Calculated properties

* zirconium iron phosphide ZrFe₄P₂ in No. 136: r2SCAN bulk modulus 165 GPa
* Th₇Ge₂Si₁₁ in No. 6: r2SCAN bulk modulus 107 GPa
* Sr5ZnSn2N2 in P4/mmm: r2SCAN bulk modulus 48 GPa
* gallium telluride Ga₂Te₃ in No. 122: r2SCAN+rVV10 bulk modulus 35 GPa
* sodium gallium selenide NaGaSe₂ in No. 33: r2SCAN+rVV10 bulk modulus 25 GPa
* barium iridium antimonide BaIr₄Sb₁₂ in No. 204: r2SCAN+rVV10 bulk modulus 102 GPa
* MgSO4 in Cmcm: r2SCAN bulk modulus 77 GPa; vs expt.: bulk modulus 64.11 GPa (neutron powder diffraction to 6.4 GPa at room temperature)
* NaPdIn₂ intermetallic in No. 225: r2SCAN bulk modulus 65 GPa
* thallium titanium oxide Tl₂Ti₂O₅ in No. 12: r2SCAN bulk modulus 72 GPa
* TcB₆O₁₂ in No. 2: r2SCAN+rVV10 bulk modulus 57 GPa
* Co₂Nd₂SrSi₃O₁₂ in No. 142: r2SCAN+U bulk modulus 157 GPa
* thallium scandium indium sulfide Tl₄ScIn₃S₈ in No. 9: r2SCAN+rVV10 bulk modulus 28 GPa
* chalcopyrite GaCuS₂ in No. 122: r2SCAN bulk modulus 86 GPa; vs expt.: bulk modulus 96 GPa (gallite, isothermal, static compression)
* GaMg₂PN₄ in No. 31: r2SCAN bulk modulus 171 GPa
* CsPd2Si2 in I4/mmm: r2SCAN bulk modulus 33 GPa
* ordered Ge₀.₁Si₀.₉ in No. 20: r2SCAN+rVV10 bulk modulus 92 GPa